Calculated properties

crystal	space group	system	observed	functional	remark	result
monoclinic PS	C2/c	-	volume = 23.57 Å³/atom (diffraction)	LDA	-	cell volume per atom 20.6 Å3/atom
InSbSe3	Cmc21	-3% uniaxial strain along [100]	-	LDA	-	cell volume per atom 25.4 Å3/atom
orthorhombic SrScAlTeSe₃	Aem2	-	-	PET-OMAD-S (machine-learned potential)	-	cell volume per atom 28.4 Å3/atom
cubic V₆WSi	Pm3̄	-	-	r2SCAN	-	electronic density of states near the Fermi level (within about 0.2 eV) 0.746 states/eV per atom
rhombohedral PdIn	R3̄m	-	-	PBEsol	-	a 4.586 Å; lattice parameter c 5.648 Å; density ρ 10.71 g/cm3; average nearest-neighbour interatomic distance 2.810 Å; average distance between In and its 8 nearest neighbours 2.814 Å
trigonal magnesium orthosilicate (Mg₂SiO₄)	P3̄m1	+1% biaxial strain parallel to (0001)	unstrained Mg2SiO4 (forsterite, Pnma): band gap = 8.4 eV (single crystal)	GW (G0W0 from r2SCAN)	-	calculated energy band gap 7.75 eV
tetragonal FeZn₂Cu	P4/mmm	-	-	PBEsol	without LO-TO splitting	highest-frequency Γ mode without LO–TO splitting 264 cm⁻¹
Cs2MgC2O6	R-3m	-	-	HSE06	-	calculated smallest direct gap 4.805 eV
MgCdZn5S7	R3m	-	-	r2SCAN	-	lowest optical-branch frequency at the BZ center (negative for an imaginary mode) 30.00 cm⁻¹
tetragonal AgCuSc₂Se₄	I4̄2m	-	-	r2SCAN+D3(BJ)-ATM	-	harmonic mean of the directional hole effective masses 1.223 m₀
RbLaO2	P63/mmc	-	RbLaO2 (R-3m): volume = 19.82 Å³/atom (diffraction)	r2SCAN+D4	-	cell volume per atom 19.6 Å3/atom
hexagonal YNiSb	P6₃/mmc	-	-	HSE06	-	formation energy -1.00 eV/atom
rhombohedral Zn₂BiSbO₆	R3̄	-	-	HISS	-	CBM effective mass 0.37 m₀
monoclinic Li₄AuI₂Cl	P2/m	-	-	r2SCAN	-	ε_∞ (isotropic average) 4.680; n_∞ (orientational average) 2.163
CdTiO3	R3c	on the lattice of MgTiO3	unstrained CdTiO3 (phase not stated): static permittivity = 200 (293 K)	PBEsol	-	static k value 43.5
orthorhombic ordered Si₀.₅Ge₀.₅O₂	P222₁	superlattice period 2 + 2	-	PBEsol+D3	-	cell volume per atom 13.8 Å3/atom
cubic ordered NiAl₀.₇₅In₁.₂₅	P4̄3m	-	-	HSE06	-	cell volume per atom 17.8 Å3/atom
monoclinic LaPd₂Sn₂	C2/m	-	-	PBEsol	-	lowest optical-branch frequency at the BZ center (negative for an imaginary mode) 61.05 cm⁻¹
hexagonal KLiS	P6̄m2	-	-	PBEsol	-	static k value 8.1
HfO2	P42/nmc	+3.6% shear strain between [001] and [110]	unstrained HfO2 (P21/c): highest zone-centre phonon = 773 cm⁻¹ (Raman scattering)	PET-MAD-S 1.6 (machine-learned potential)	without LO-TO splitting	highest-frequency Γ mode without LO–TO splitting 687 cm⁻¹
tetragonal BaAuIn₃	I4mm	-	-	PET-MAD-S 1.6 (machine-learned potential)	-	formation energy -0.63 eV/atom
LaPbO2Br	I4mm	+2% biaxial strain in the (001) plane	-	r2SCANh	-	calculated energy band gap 3.83 eV
ScGaN2	P1	-	-	r2SCAN	-	average distance between Sc and its 4 nearest neighbours 2.086 Å
tetragonal WPd₂Ag	P4/mmm	+0.75% biaxial strain parallel to (001)	-	MACE-MPA-0 (machine-learned potential)	-	lowest optical-branch frequency at the BZ center (negative for an imaginary mode) 79.27 cm⁻¹
orthorhombic TaNbSi	Fmmm	-	-	HSE06	-	formation energy -0.69 eV/atom
monoclinic Au₈Mn₃Cu	C2/m	-	-	PBEsol	-	net magnetic moment μ 0.97 Bohr magnetons per atom
orthorhombic Zr₄PtCu	Cmmm	-	-	EAM (force field)	doubtful: it relaxed to a cell whose proportions differ from the given one's by over 8%; without LO-TO splitting	highest-frequency Γ mode without LO–TO splitting 204 cm⁻¹
tetragonal Mg₄NbS₅	I4/m	-	-	PBEsol	-	cell volume per atom 16.9 Å3/atom
rhombohedral Sn₄SSeTe₂	R3̄m	using the Pb₄SSeTe₂ cell parameters	-	LDA	-	calculated energy band gap 0.00 eV
cubic ZrV₄Mo	F4̄3m	-	-	PBEsol	without LO-TO splitting	highest-frequency Γ mode without LO–TO splitting 348 cm⁻¹
tetragonal Nb₃C₂	P4/mbm	-	-	mBEEF	-	electronic density of states near the Fermi level (within about 0.4 eV) 0.420 states/eV per atom
monoclinic ordered GeS₁.₅Se₀.₅	Pm	-	-	r2SCAN	-	harmonic mean of the directional hole effective masses 0.504 m₀